Calculated properties

r2SCAN meta-GGA run on TaO2 in P2_1/c, no spin finished: cell volume per atom = 12 A^3/atom [experimental value: TaO2 (I41/a): volume = 11.31 Å³/atom (diffraction)]
r2SCAN meta-GGA run on SrMo2O5 in R3m finished: cell volume per atom = 12 A^3/atom
r2SCAN+U run on CuCoSc2O5 in P3m1 finished: cell volume per atom = 12 A^3/atom
r2SCAN+rVV10 run on As2Se3 in C2/m finished: cell volume per atom = 24 A^3/atom [experimental value: volume = 23.13 Å³/atom (diffraction)]